Experimentally, CaO (Fm-3m) has a volume of 13.97 Å³/atom (293 K, diffraction). Within r2SCAN meta-GGA, tetragonal quicklime (No. 136) is found to have a cell volume per atom of 18.3 Å³ per atom. Within r²SCAN+rVV10, orthorhombic calcium bromide iodide (No. 62) is found to have a formation energy per atom of -2.07 eV per atom. Within HSE06 hybrid DFT, tetragonal BaAg₄TeSe₂ (No. 123) is found to have a calculated band gap of 0.50 eV. Within r2SCAN meta-GGA, Mg13Ni2Sn2 (Immm) is found to have a magnetic moment per atom of 0.00 μB per atom. Within HSE06 hybrid DFT, monoclinic CuMg₂BSe₄ (No. 7) is found to have a calculated band gap of 2.81 eV. Within HSE06 hybrid DFT, trigonal LaYAg₂Te₄ (No. 164) is found to have a calculated direct gap Eg^dir of 1.49 eV. Within r2SCAN meta-GGA, ThNiAl3 (I4mm) is found to have a magnetic moment per atom of 0.00 μB per atom. BaMnCoP2 (P4/nmm) was studied in r2SCAN meta-GGA, where its site magnetic moment (max.) equals 3.59 μ_B, its μ_0M_s equals 0.00 T, its magnitude of the spin polarisation P at the Fermi energy equals 0.0 % and its magnetic energy difference ΔE = E_other − EFM (lowest-energy other order) equals -255 meV per magnetic atom. trigonal Sc₂BPS₆ (No. 147) was studied in r²SCAN+rVV10, where its density ρ equals 2.68 g/cm³ and its atomization energy per atom equals 4.97 eV per atom. Within r2SCAN meta-GGA, LaNiAl2 (Pmma) is found to have a calculated band gap of 0.00 eV. Within r²SCAN+U, triclinic V₄O₄(OH) (No. 1) is found to have a magnetic moment per atom of 0.00 μB per atom. Within r²SCAN+rVV10, hexagonal CsYO₂ (No. 194) is found to have a cell volume per atom of 18.2 Å³ per atom.